Calculated properties

[DD-r2SCANH with spin-orbit coupling] Rb2PtTe2 (Immm): calculated band gap = 1.96 eV
[DFT-HSE06] KNd2NbO6 (P21/c) (remark: 4f levels left out): calculated band gap = 5.16 eV
[B3LYP] Zn16Ga7BO16N8 (Pm): calculated band gap = 2.97 eV
[DFT-r2SCAN] TiCoAs (Pnma): calculated band gap = 0.00 eV
[DFT-r2SCAN] YInS3 (P21/m): calculated band gap = 2.39 eV
[DFT-HSE06] hexagonal Gd2O2S (P-3m1): calculated band gap = 4.09 eV [experiment: optical gap 4.6 eV (roughly, at an unstated temperature)]
[DFT-HSE06] PbSc2O2 (I4/mmm): calculated band gap = 0.00 eV
[DFT-HSE06] RaCaTi2O6 (P4/mmm): calculated band gap = 3.31 eV
[r2SCAN+rVV10] AgHg2InSe4 (I-4): calculated band gap = 0.00 eV
[r2SCAN+rVV10] YMg6Zr (P4/mmm): calculated band gap = 0.00 eV
[DFT-HSE06] SrGeTeO6 (P312): calculated band gap = 5.25 eV
[DFT-HSE06] CuHgSeCl (Pbam): calculated band gap = 1.57 eV
[r2SCANh] Sr3N2 (Ia-3): calculated band gap = 1.25 eV
[DFT-r2SCAN] Pb2SnO4 (P42/mbc): calculated band gap = 2.68 eV
[DFT-r2SCAN] CeAgSn (P63mc): calculated band gap = 0.00 eV
[G0W0 with spin-orbit coupling] Ba2GeSe4 (P21/m): calculated band gap = 2.89 eV
[DFT-r2SCAN] Sc8CoNi2 (C2/m): calculated band gap = 0.00 eV
[HSE06 with spin-orbit coupling] CaGeO3 wollastonite: calculated band gap = 5.42 eV
[DFT-HSE06] HoVO4 (I41/amd) (remark: 4f levels left out): calculated band gap = 4.48 eV [experiment: band gap 3.79 eV (optical absorption)]
[DFT-HSE06] Mg4HgS5 (I4/m): calculated band gap = 1.46 eV
[DFT-HSE06] BaAl2O4 (P21/c): calculated band gap = 6.03 eV [experiment: BaAl2O4 (P63): band gap 5.8 eV (approximate)]
[DFT-HSE06] CaYSbSe4 (P2/m): calculated band gap = 1.24 eV
[DFT-HSE06] In7RhSe20 (P1): calculated band gap = 1.66 eV
[G0W0 with spin-orbit coupling] ScInS3 (Cmc21): calculated band gap = 3.17 eV
[DFT-HSE06] CsHgTe (Immm): calculated band gap = 1.00 eV
[DFT-HSE06] BiPd2Te2 (P63/mmc): calculated band gap = 0.00 eV
[DFT-HSE06] Mg2MnWO6 (R3): calculated band gap = 3.00 eV
[DFT-HSE06] Cu2MoBr6 (R-3): calculated band gap = 0.30 eV
[DD-r2SCANH with spin-orbit coupling] Ag2MgSiS4 (I-42m): calculated band gap = 3.19 eV
[DFT-r2SCAN] Y4HfN5 (I4): calculated band gap = 0.00 eV
[r2SCAN0] Rb16Hg7MnF32 (P4/mmm): calculated band gap = 3.45 eV
[GW (G₀W₀@r2SCAN)] Mg8InSb7F40 (P1), start: r²SCAN: calculated band gap = 7.53 eV